formula  space group  system  functional  remark  volume [Å³ per atom]  observed
Ti4CoNi3Si4  Pm  -2% biaxial strain in the (001) plane  DFT-LDA  -  12.1  -
TaN (tantalum mononitride)  P63mc  at 8 GPa  CHGNet 0.3.0 (machine-learned potential)  doubtful: it relaxed to a cell whose proportions differ from the given one's by over 8%  12.6  TaN (P6/mmm) at ambient pressure: volume 11.31 Å³/atom (diffraction)
CeB6 (cerium hexaboride)  Pm-3m  +1% uniaxial strain along [111]  r²SCAN  -  10.0  unstrained CeB6 (Pm-3m): volume 10.12 Å³/atom (165 K, diffraction)
LaZrNO2  Pmma  at 10 GPa  GGA-PBEsol  -  13.4  -
BaAuTeF  P4/nmm  -  GGA-PBEsol  -  23.3  -
C15 TiCo2  -  -  GGA-PBEsol  -  11.7  volume 12.55 Å³/atom (diffraction)
CdHgZn2S4  P3m1  +2.4% biaxial strain in the (0001) plane  GGA-PBE  -  23.9  -
CsRbSr2I6  P4/mmm  at 1 GPa  SevenNet-l3i5 (machine-learned potential)  -  50.5  -
IrSbS  Pca21  -  GGA-PBEsol  -  18.3  volume 18.23 Å³/atom (diffraction)
Hf2VN3  P-3m1  -  GGA-PBE  doubtful  10.8  -
HfSiO4  F-43m  -  MACE-MPA-0+D3(BJ) (machine-learned potential)  -  23.3  HfSiO4 (I41/amd): volume 10.73 Å³/atom (diffraction)
ZnGaAlO4  Imma  -  DFT-LDA  -  9.7  -
ordered Hg0.5Zn0.5S  P3m1  P3m1 order with 38% unlike pairs  Stillinger-Weber (force field)  -  22.3  -
Ba2TiSnO6  Pmm2  at 12 GPa  PET-MAD-S 1.6+D3(BJ) (machine-learned potential)  -  12.5  -
Ti3NiSi4  Pm  at 7.5 GPa  GGA-PBEsol  -  13.1  -
HfPt3Si4  Pm  +0.8% uniaxial strain along [100]  PET-MAD-S 1.6 (machine-learned potential)  -  16.0  -
Ta  Im-3m  -  DFT-LDA  -  17.2  volume 18.06 Å³/atom (diffraction)
K2MgHfO4  C2/m  -1% uniaxial strain along [001]  GGA-PBEsol  -  13.3  -
AgO4I  I-42m  -  vdW-DF-C09  -  15.3  AgO4I (I41/a): volume 14.51 Å³/atom (diffraction)
tetragonal SRO  I4/mcm  -2.4% biaxial strain in the (100) plane  MACE-MPA-0 (machine-learned potential)  -  12.3  unstrained SrRuO3 (Pnma): volume 12.08 Å³/atom (diffraction)
MnFe2Pt4Ni5  Pmm2  -3% uniaxial strain along [100]  PET-OMat-S (machine-learned potential)  -  12.7  -
Al2Se3 (aluminium selenide)  R3  +2.25% biaxial strain in the (0001) plane  GGA-PBEsol  -  25.2  unstrained Al2Se3 (Cc): volume 24.63 Å³/atom (diffraction)
PbPdS2  Imma  at 4 GPa  PW91  -  20.9  -
In4N3As  P3m1  -  SevenNet-l3i5 (machine-learned potential)  -  18.7  -